First-principles data

At the hybrid DFT (HSE06) level, Mg3SSeTe (P3m1) shows a calculated smallest direct gap of 2.295 eV. At the DFT (PBEsol) level, SnGe9 (Imm2) shows a density of states N(E) averaged over approximately EF ± 0.2 eV of 0.031 states/eV per atom. According to RPBE, copper indium aluminum oxide (Cu2InAlO4) (C2/m) (+1% biaxial strain in the (001) plane, other dimensions held) has an E_strain of 2.599 meV atom⁻¹ and a mean biaxial stress (tension positive) of 3.198 GPa. At the DFT (PBE) level, hafnium titanium vanadium oxide (HfTi2VO8) (Pmmm) (+1.8% shear strain between [010] and [001]) (remark: doubtful) shows a density of states N(E) averaged over approximately EF ± 0.4 eV of 0.246 states/eV per atom and a spin polarisation near the Fermi level of 94.55 %. At the DFT (PBEsol) level, GeSi (Cm) (-1.5% uniaxial strain along [100]) shows a maximum first-shell bond length around germanium of 2.460 Å and an average transverse strain of 0.333 %. At the DFT (PBEsol) level, the Co-Al compound CoAl3 (Pm-3m) (+1.5% uniaxial strain along [111]) (remark: doubtful) shows an average transverse strain of -0.435 %. According to hybrid DFT (HSE06), I2PPbSc (P-6m2) has a calculated VBM–CBM gap of 1.46 eV. At the DFT-LDA level, scandium gallium aluminum oxide (ScGa2AlO6) (R3) shows an electron effective mass m* of 0.40 m0. At the DFT (PBE) level, Li3Cu (Pm-3m) shows a ρ of 2.314 g/cm3, a mean nearest-neighbour (NN) spacing of 2.776 Å, an a-axis lattice constant of 3.927 Å and an average Li-site bond length (12 nearest neighbors) of 2.776 Å. According to DFT (PBE), platinum nickel germanide (PtNi3Ge4) (Pm) (on the lattice of PtNi3Si4) has a density of states N(E) averaged over approximately EF ± 0.2 eV of 0.278 states/eV per atom. At the DFT (r2SCAN) level, barium strontium titanium oxide (BaSrTi2O6) (I4mm) shows a volume per atom of 12.5 Å³/atom. According to DFT (PBE), CsCl-type RuSi (Pm-3m) has a bulk elastic modulus of 258 GPa. At the DFT (PBEsol) level, hcp Ag (P6_3/mmc) shows a lowest zone-center optical phonon frequency (negative if imaginary) of 72.78 1/cm. According to WC, RuRhCo2Al4 (Pmm2) (+1.5% uniaxial strain along [001]) has a density of states N(E) averaged over approximately EF ± 0.4 eV of 0.406 states/eV per atom. According to DFT (PBEsol), Pb2SSe (R-3m) (+1.5% biaxial strain in the (0001) plane) (remark: without LO-TO splitting) has a maximum zone-center phonon frequency (no LO-TO splitting) of 185 1/cm. At the DFT (PBE) level, L12 PbPt3 shows a ρ of 18.68 g/cm3, a mean nearest-neighbour (NN) spacing of 2.920 Å, an a-axis lattice constant of 4.130 Å and an average Pb-site bond length (12 nearest neighbors) of 2.920 Å. As measured, it has a = 4.05 Å (AuCu3 I type (L1_2)). According to BLYP, O4SiTi (P-3m1) (remark: doubtful: it includes the strain energy of another functional's geometry) has a heat of formation of -2.89 eV/atom. At the DFT (PBE) level, SnSSe (R3m) (remark: doubtful: it includes the strain energy of another functional's geometry) shows a heat of formation of -0.03 eV/atom. At the DFT (PBEsol) level, magnesium zinc telluride (MgZnTe2) (P3m1) (remark: without LO-TO splitting) shows a maximum zone-center phonon frequency (no LO-TO splitting) of 264 1/cm. According to DFT (PBE), BrIMg (P3m1) (+1.6% uniaxial strain along [11-20], other dimensions held) has a calculated VBM–CBM gap of 3.19 eV. At the r²SCAN+D3(BJ) level, MgSnO2 (Imma) (-2.4% uniaxial strain along [010]) shows an E_strain of 6.703 meV atom⁻¹ and a uniaxial stress σ (positive in tension) of -5.478 GPa. At the DFT (PBE) level, the Cu-Ni-Sn compound Cu2NiSn (F-43m) (at 10 GPa) shows an a-axis lattice constant of 5.940 Å, a ρ of 9.651 g/cm3, a mean nearest-neighbour (NN) spacing of 2.572 Å, a smallest first-neighbour distance of nickel of 2.572 Å, a maximum first-shell bond length around nickel of 2.572 Å and a dilatation ΔV/V of -6.352 %. According to PBE+U, rubidium magnesium nickel fluoride (Rb4MgNi3F12) (Cmmm) has a net spin moment of 0.10 Bohr magnetons per atom. According to PET-OMAD-S (machine-learned potential), lanthanum tungsten oxide (La2WO6) (Ccce) has a volume per atom of 15.6 Å³/atom. Measurements on La2WO6 (Pmn21) find a volume of 15.04 Å³/atom (298 K, diffraction). At the DFT (r2SCAN) level, Au (I4/mmm) shows a bulk elastic modulus of 154 GPa. Experiment gives Au (fcc, Fm-3m) a bulk modulus of 180 GPa. According to DFT (PBEsol), WSnO4 (Pnna) has an a-axis lattice constant of 5.579 Å, a length of lattice vector b of 11.74 Å, a unit cell dimension c of 4.981 Å, a ρ of 7.459 g/cm3 and a mean nearest-neighbour (NN) spacing of 1.912 Å. As measured, it has a = 5.627, b = 11.649, c = 4.997 Å (diffraction, on the paper's own axes). According to PW91, rutile (O2Ti) has a calculated VBM–CBM gap of 1.85 eV. Experimentally, it has a band gap of 3.0 eV (rutile). According to PET-OMat-S (machine-learned potential), a sheet of SnCdSSe (-0.8% biaxial strain in its plane) (remark: without LO-TO splitting) has a maximum zone-center phonon frequency (no LO-TO splitting) of 264 1/cm. At the DFT (r2SCAN) level, As2Nb3P2Ta (Pmm2) (-1.2% biaxial strain in the (001) plane) (remark: doubtful) shows a density of states N(E) averaged over approximately EF ± 0.2 eV of 0.110 states/eV per atom. According to PBE+U, potassium manganese nickel oxide (K14MnNiO9) (P3) has a heat of formation of -1.32 eV/atom. At the revPBE level, TiWO4 (Cmmm) (+2.4% biaxial strain in the (001) plane) shows a density of states N(E) averaged over approximately EF ± 0.2 eV of 0.634 states/eV per atom. According to PBE+D3(BJ), rhombohedral Bi2Se3 has a lowest zone-center optical phonon frequency (negative if imaginary) of 43.06 1/cm.